VWO5 (No. 25), ε_biax = +4.5% in the (001) plane; r2SCAN; net magnetization 0.12 Bohr magnetons per atom
ordered Hg0.5Zn0.5Te (No. 156), ε_[0001] = +1%, uniaxial; PBEsol; elastic strain energy 0.609 meV atom⁻¹; σ_uniaxial (tensile > 0) 0.694 GPa
ordered ZnS0.5Se0.5 (No. 156); HSE06@PBE; calculated min. direct gap 2.408 eV
In2Cu (No. 225), ε_[001] = -0.8%, uniaxial; LDA; lowest zone-center optical phonon frequency (negative if imaginary) 126.5 1/cm
VPtSe4 (C2/m), -2.4% biaxial strain in the (100) plane, other dimensions held; PBE+D3(BJ); calculated E_gap 0.00 eV
InGa3Se3S (No. 156); r2SCAN+rVV10; lowest zone-center optical phonon frequency (negative if imaginary) 19.34 1/cm
In2GaAlO6 (No. 187); PBE; calculated E_gap 1.68 eV
CoHg5O6 (P3m1); HSEsol; calculated E_gap 0.00 eV
MnSeO4 (No. 63), ferromagnetic; PBEsol; atomic volume 13.0 Å3/atom; vs measured: MnSeO4 (Pnma): volume 13.39 Å³/atom (diffraction)
Hf2Ta3WC6 (No. 8), ε_biax = -1% in the (001) plane; SevenNet-0 (machine-learned potential); atomic volume 11.4 Å3/atom
PdPtSbPb (No. 156); PET-OMAD-S (machine-learned potential); atomic volume 21.0 Å3/atom
Sr2ZrO4 (Pbam), +1% biaxial strain in the (010) plane; AM05; calculated min. direct gap 3.441 eV
Al3As2Sb (No. 156), (0001) biaxial strain, ε∥ = +1%, ε⊥ = 0; r2SCAN+D3(BJ); calculated E_gap 0.77 eV
rock-salt InP (Fm-3m); PBEsol; ρ 5.965 g cm⁻³; ⟨dNN⟩ 2.728 Å; unit-cell parameter a 5.455 Å; average of the 6 shortest interatomic distances from the P site 2.728 Å; vs measured: InP (F-43m): density 4.81 g/cm³
Al4C2Ge (No. 160), at 2 gigapascals; PBE; DOS near EF (about ±0.2 eV) 0.272 states/eV per atom
GeS, 2D slab, cell parameters taken from GeSe; PBE; CBM depth below vacuum 3.53 eV
Ba2SrTi3O9 (No. 99), ε_biax = +1% in the (100) plane; PBE; average electron effective mass 0.66 mₑ
HfZrS4, sheet, +1.2% uniaxial strain along a shortest lattice vector; PBE; ionisation energy 6.46 eV
ordered GeS0.25Se0.75 (No. 6), ε_biax = -2.4% in the (001) plane; GLLB-SC; hole conductivity effective mass (directional harmonic mean) 0.295 mₑ
Sn4As3 (R-3m), +2.4% uniaxial strain along [1-100]; PBEsol; average Poisson strain -0.767 %
InCu3S3 (No. 148); PBEsol; calculated E_gap 0.00 eV
CrTiCN (No. 160), cell parameters taken from VTiCN; PBE; net magnetization 0.42 Bohr magnetons per atom
Ga2Al4N3Sb3 (No. 156); r2SCAN+rVV10; unit-cell parameter a 3.122 Å; c-axis length 24.91 Å; ρ 5.171 g cm⁻³; ⟨dNN⟩ 2.207 Å
BiVO4 (Cmmm); PET-OMAD-S (machine-learned potential) (remark: without LO-TO splitting); highest phonon wavenumber at q = 0 (without LO–TO splitting) 656 1/cm; vs measured: BiVO4 (monoclinic scheelite (clinobisvanite), C2/c): highest zone-centre phonon 826 cm⁻¹ (powder, Raman spectroscopy)
zinc-blende ScN (No. 216); WC; bulk elastic modulus 149 GPa; vs measured: ScN (Fm-3m): bulk modulus 221 GPa (powder, synchrotron XRD in a diamond anvil cell to 53.9 GPa)
Hf2Ta3O10 (No. 12); PBEsol; ρ 11.42 g cm⁻³; ⟨dNN⟩ 2.110 Å; unit-cell parameter a 11.11 Å; b-axis lattice constant 4.969 Å; c-axis length 7.841 Å; lattice angle β of the conventional cell 134.6 deg
AuO2 (No. 227); MACE-MPA-0 (machine-learned potential); formation energy from the elements 0.09 eV per atom
Ga7BN8 (No. 6); PBEsol (remark: without LO-TO splitting); highest phonon wavenumber at q = 0 (without LO–TO splitting) 785 1/cm
Ru3Cu2 (No. 164); PBE; DOS near EF (about ±0.2 eV) 1.429 states/eV per atom; spin polarisation near the Fermi level -3.16 %; maximum atom-resolved spin moment 0.724 μB
Sr2HfTiO6 (No. 123); PET-OMAD-S (machine-learned potential); atomic volume 12.8 Å3/atom
BaCa2P2 (Cmc21); MACE-MPA-0 (machine-learned potential); bulk elastic modulus 40 GPa
Ru2PtAgAl2 (No. 99); SevenNet-0 (machine-learned potential) (remark: doubtful: it relaxed to a cell whose proportions differ from the given one's by over 8%); bulk elastic modulus 199 GPa